La6N5 (space group C2/m, no. 12); r²SCAN; volume 20.3 Å³/atom
CuAgLiBr4 (space group Imma, no. 74); r2SCAN+U+rVV10; volume 23.1 Å³/atom
PbLiRbO2 (space group C2/m, no. 12); r2SCAN+rVV10; volume 19.1 Å³/atom
ZrCrCuS4 (space group P2/m, no. 10); r²SCAN; volume 18.2 Å³/atom
ZrCr2Ba3O9 (space group C2, no. 5); r2SCAN+U; volume 12.9 Å³/atom
Ru2Ta6Ti (space group C2/m, no. 12); r²SCAN; volume 16.7 Å³/atom
Tl2KF3 (space group Immm, no. 71); r²SCAN; volume 20.6 Å³/atom
P5N5Br10 (space group P-1, no. 2); r2SCAN+rVV10; volume 25.5 Å³/atom; vs experiment: volume 25.67 Å³/atom (diffraction)
Ta2EuN4 (space group Cmcm, no. 63); r²SCAN; volume 12.1 Å³/atom
Fe2IrO6 (space group P42/mnm); r2SCAN+U; volume 10.5 Å³/atom
KLiInCl5 (space group C2/c); r2SCAN+rVV10; volume 26.1 Å³/atom
AlMg3Ba4 (space group P4/mmm, no. 123); r²SCAN; volume 40.2 Å³/atom
Y4Rh5In (space group P4/mmm); r²SCAN; volume 19.2 Å³/atom
BiCuNpO6 (space group Cc); r2SCAN+U; volume 13.9 Å³/atom
KGd(SO4)2·H2O (space group P2_1/c, no. 14); r²SCAN; volume 12.7 Å³/atom
In3IBrCl (space group P2_1/m, no. 11); r2SCAN+rVV10; volume 32.4 Å³/atom
Sn4ZnRh3La2 (space group P-4m2, no. 115); r²SCAN; volume 22.2 Å³/atom
RuTi2B2 (space group P4/mbm, no. 127); r²SCAN; volume 10.9 Å³/atom
HgCaSrP2 (space group Cmc2_1, no. 36); r2SCAN+rVV10; volume 24.5 Å³/atom
CrTiSb (space group Pnma, no. 62); r²SCAN; volume 18.3 Å³/atom
Hf6Zn23Si (space group Fm-3m); r²SCAN; volume 15.1 Å³/atom
URaS3 (space group Pnma, no. 62); r2SCAN+rVV10; volume 28.9 Å³/atom
Zn3Mg2Sc (space group P-3m1, no. 164); r²SCAN; volume 17.5 Å³/atom
Mg3EuGe3 (space group Cmcm, no. 63); r²SCAN; volume 22.3 Å³/atom
PdBaO3 (space group R-3m, no. 166); r²SCAN; volume 14.4 Å³/atom
Mn2Pd4Pt3 (space group C2/m); r²SCAN; volume 15.0 Å³/atom
C12H28Cl2CuN4O10 (space group P-1, no. 2); r2SCAN+rVV10; volume 8.1 Å³/atom
In8Mg (space group I4/mmm, no. 139); r²SCAN; volume 25.4 Å³/atom
Cu3Ag3Zn2 (space group Amm2); r²SCAN; volume 14.3 Å³/atom
InBa5 (space group P4/mmm, no. 123); r²SCAN; volume 58.0 Å³/atom
IrIn3 (space group Pnma); r²SCAN; volume 20.9 Å³/atom
Cr5B3 (space group I4/mcm, no. 140); r²SCAN; volume 9.0 Å³/atom; vs experiment: volume 9.18 Å³/atom (diffraction)